Computed values

Crystal; Space group; System; Method; Remark; Result; lab value
Sc7InN8; P4/mmm; -; PET-MAD-S 1.6 (machine-learned potential); -; compression modulus 196 GPa; -
AlB2; P6/mmm; substitutional germanium impurity at the aluminum site (GeAl), 1 in 8; OFR2; -; density of states within about 0.4 eV of the Fermi energy 0.127 states/eV per atom; -
(100)-oriented CaZnGa3 surface; I4mm; 8.3 Å film; HSE06; -; electron work function 4.01 eV; -
NaHf2N3; P-3m1; K substituting for Na, 1 in 4; LDA; doubtful: it includes the strain energy of another functional's geometry; substitution energy E_sub 0.60 eV; -
(11-20)-oriented La4Zn3Ga surface; R-3m; 10.4 Å film; HSE06; -; computed VBM–CBM gap 0.00 eV; -
As2S5; C2/c; substitutional selenium impurity at the sulfur site (SeS) (site 2 of 3), 1 in 20; HSE06+D3(BJ); doubtful: it includes the strain energy of another functional's geometry; substitution energy E_sub 0.15 eV; -
La2Rh4GaSn3; C222; substitutional arsenic impurity at the tin site (AsSn) (4-fold site), 1 in 9; r2SCAN; -; "a-axis length 6.333 Å; unit cell dimension b 6.323 Å; cell parameter along the c axis 10.43 Å; average distance from the dopant site to its 4 nearest neighbors 2.420 Å; volumetric strain based on volume per atom -1.331 %"; -
AlB2P2As; C2; (100) surface, 10.3 Å film; vdW-DF3-opt1; doubtful: it includes the strain energy of another functional's geometry; specific surface energy 1.39 J m-2; -
ScFe4Al8; I4/mmm; -; r2SCAN; -; "a-axis length 8.612 Å; cell parameter along the c axis 4.969 Å"; a = 8.623, c = 5.008 Å (8 K)
(100)-oriented Fr2AgAuCl6 surface; I4/mmm; 14.5 Å film; PBEsol; -; specific surface energy 0.14 J m-2; -
SrCaIr2Si2; P4mm; -; LDA; -; density of states within about 0.4 eV of the Fermi energy 0.469 states/eV per atom; -
CaPd2In7; I4/mmm; neutral indium vacancy (VIn) (5-fold site), 30-atom cell, from the pure elements; r2SCAN+D3(BJ); -; energy of formation 1.42 eV; -
Hf2ZrS2Se4; C2/m; -; MACE-MPA-0+D3(BJ) (machine-learned potential); -; compression modulus 35 GPa; -
CuSbSe; Pmn21; (100) surface, 9.6 Å film; r2SCAN; -; density of states within about 0.2 eV of the Fermi energy 0.348 states/eV per atom; -
CaHfO3; R-3; (10-11) surface, 9.1 Å film; HSE06; -; specific surface energy 1.34 J m-2; -
LiMoOsAl; F-43m; Cd substituting for Al, 1 in 8; optB86b-vdW; -; density of states within about 0.4 eV of the Fermi energy 0.331 states/eV per atom; -
Ta3Nb2Au; P4/mmm; -; r2SCAN; -; "a-axis length 3.354 Å; cell parameter along the c axis 9.537 Å; ρ_calc 14.33 g/cm3; average nearest-neighbour interatomic distance 2.832 Å; shortest interatomic contact 2.808 Å"; -
Ca2SnO4; Pbam; substitutional molybdenum impurity at the calcium site (MoCa), 1 in 8; r2SCAN+D3(BJ)-ATM; doubtful: the moment doesn't fit the electron count, so bands are partly filled on this k-mesh; "net magnetic moment of the simulation cell (spin only) 2.694 μB; maximum atom-resolved spin moment 1.817 μB"; -
MnAsS4; -; neutral antisite arsenic on the sulfur sublattice (AsS) (next to 1 As and 2 Mn) in a sheet, 36-atom cell, from the pure elements; MACE-MPA-0 (machine-learned potential); -; energy of formation 0.78 eV; -
Li3Tl; Fm-3m; neutral oxygen in an interstitial position (O_i), 32-atom cell, Li-rich; BLYP; doubtful: it includes the strain energy of another functional's geometry; energy of formation -3.94 eV; -
ZrGe2Si3N8; Cc; neutral interstitial germanium (Ge_i), 28-atom cell, from the pure elements; r2SCAN; -; energy of formation 3.66 eV; -
(100)-oriented Ti2Mo3 surface; C2/m; 6.3 Å film; EAM (force field); -; specific surface energy 1.69 J m-2; -
MgPd4As2; P1; neutral arsenic vacancy (VAs) (site 4 of 4), 28-atom cell; PBEsol; -; density of states within about 0.4 eV of the Fermi energy 0.392 states/eV per atom; -
WMo9Ge4Si2; P1; neutral molybdenum vacancy (VMo) (site 2 of 8), 32-atom cell; PBEsol; -; density of states within about 0.4 eV of the Fermi energy 0.613 states/eV per atom; -
Ga6Te5Se; -; Ge substituting for Ga (site 2 of 6) in a sheet, 1 in 18; LDA; -; "computed largest Eg near the Fermi energy 0.661 eV; computed energy of the lowest unoccupied state relative to the highest occupied state 0.000 eV"; -
(11-20)-oriented SrTiO3 surface; R-3; 10.7 Å film; r2SCAN+D3(BJ)-ATM+SOC; -; ionization potential 5.97 eV; SrTiO3 (cubic perovskite, Pm-3m): ionisation energy = 7.5 eV ((001) face, photoelectron spectroscopy)
PbZrO3; R-3c; -; HSE06; -; computed VBM–CBM gap 3.83 eV; -
Sr5As3; P63/mcm; -; PBEsol; -; density of states within about 0.4 eV of the Fermi energy 0.274 states/eV per atom; -
La3RhNi2Sn3; -; (10-10) surface slab, about 13 Å thick (on the ordered crystal's own axes); PBEsol; -; density of states within about 0.2 eV of the Fermi energy 0.580 states/eV per atom; -
(110)-oriented Ba3Ga2 surface; C2/c; 12.3 Å film; rev-vdW-DF2; doubtful: it includes the strain energy of another functional's geometry; specific surface energy 0.46 J m-2; -
La2IrNi4Sb3; P-4m2; -; PBEsol+DMFT; -; "maximum PM-phase persistent d-shell moment 0.146 μB; instantaneous d-shell moment (maximum over sites) 1.005 μB"; -
Sn2SiGe2; C2/m; (010) surface, 3.8 Å film; r2SCAN; doubtful; density of states within about 0.2 eV of the Fermi energy 0.506 states/eV per atom; -